First-principles data

WTiGe$_2$ (space group Pmm2, no. 25) / DFT-PBEsol / density of states N(E) averaged over approximately E$_F$ ± 0.2 eV: 0.413 states/eV per atom / average Fermi velocity: 5.766 10⁵ m/s
Pb$_2$CdCl$_6$ (space group P3m1, no. 156) / rev-vdW-DF2 (remark: doubtful) / unit cell dimension c: 17.33 angstrom
PtO$_2$ (space group Fm$\bar{3}$m, no. 225) / DFT-HSE06 / calculated band gap E$_g$: 0.00 eV; vs experiment: PtO2 (P-3m1): band gap = 1.8 eV (nanostructure, quoted from Jin et al.)
NiSb$_2$Te$_4$, isolated sheet, biaxial strain ε$_∥$ = +2% / DFT-PBE / electron work function: 4.34 eV
Mn$_3$SnC (space group R$\bar{3}$m, no. 166) / DFT-PBE / net magnetic moment μ: 0.00 μB per atom; vs experiment: Mn3SnC (cubic antiperovskite, Pm-3m): saturation moment per atom = 0.234 μB (powder, 5 K, SQUID magnetization)
Zn$_2$Sc$_2$S$_5$ (space group P$\bar{3}$m1, no. 164) / vdW-DF-C09 / lowest Γ-point phonon frequency excluding acoustic modes (imaginary reported as negative): 51.25 1/cm
Mg2TlGa (space group F-43m) / PBEsol+D3 (remark: doubtful) / average Fermi velocity: 9.576 10⁵ m/s
PtCoSi$_4$ (space group R$\bar{3}$m, no. 166) / PW91 / density of states N(E) averaged over approximately E$_F$ ± 0.2 eV: 0.200 states/eV per atom